DFT results

WRh2Zn [Fm-3m] by r2SCAN (remark: the magnetic order is undecided) → site magnetic moment (max.) 0.32 μB, magnetization 0.21 T, magnitude of the spin polarisation P at the Fermi energy 24 %, energy by which FM order is favored over the best competing order 1 meV per magnetic atom
CoRhAs [Pnma] by r2SCAN → site magnetic moment (max.) 0.85 μB, magnetization 0.25 T, magnitude of the spin polarisation P at the Fermi energy 48 %, energy by which FM order is favored over the best competing order 7 meV per magnetic atom
NiAs-type TiSb [P63/mmc] by r2SCAN (remark: the magnetic order is undecided) → site magnetic moment (max.) 0.31 μB, magnetization 0.00 T, magnitude of the spin polarisation P at the Fermi energy 0.00 %, energy by which FM order is favored over the best competing order -2 meV per magnetic atom
Ba2La2Cu2Ti2O11 [P4/mmm] by r2SCAN → site magnetic moment (max.) 0.50 μB, magnetization 0.00 T
Sr2Mn(OH)6 [P21/c] by r2SCAN+U → site magnetic moment (max.) 4.20 μB, magnetization 0.00 T, energy by which FM order is favored over the best competing order -1 meV per magnetic atom
KGd2CuSe4 [Cmcm] by r2SCAN → site magnetic moment (max.) 6.98 μB, magnetization 0.00 T, energy by which FM order is favored over the best competing order -4 meV per magnetic atom
GaVF6 [R-3] by r2SCAN+U (remark: the magnetic order is undecided) → site magnetic moment (max.) 1.55 μB, magnetization 0.24 T, energy by which FM order is favored over the best competing order 0.0 meV per magnetic atom
tetragonal trirutile CrTa2O6 by r2SCAN → site magnetic moment (max.) 2.47 μB, magnetization 0.00 T, energy by which FM order is favored over the best competing order -18 meV per magnetic atom
CoRh2O4 [Fd-3m] by r2SCAN → site magnetic moment (max.) 2.38 μB, magnetization 0.00 T, energy by which FM order is favored over the best competing order -10 meV per magnetic atom; vs expt.: ordered moment 3.11 μB (cubic spinel, for Co, 4 K, neutron powder diffraction)
Cr3N2 [R-3c] by r2SCAN (remark: the magnetic order is undecided) → site magnetic moment (max.) 2.08 μB, magnetization 0.50 T, magnitude of the spin polarisation P at the Fermi energy 66 %, energy by which FM order is favored over the best competing order -182 meV per magnetic atom
Ni6GaSi [P4/mmm] by r2SCAN → site magnetic moment (max.) 0.27 μB, magnetization 0.17 T, magnitude of the spin polarisation P at the Fermi energy 74 %, energy by which FM order is favored over the best competing order 13 meV per magnetic atom
FeIr7 [Fm-3m] by r2SCAN → site magnetic moment (max.) 3.39 μB, magnetization 0.00 T, magnitude of the spin polarisation P at the Fermi energy 0.00 %, energy by which FM order is favored over the best competing order -100 meV per magnetic atom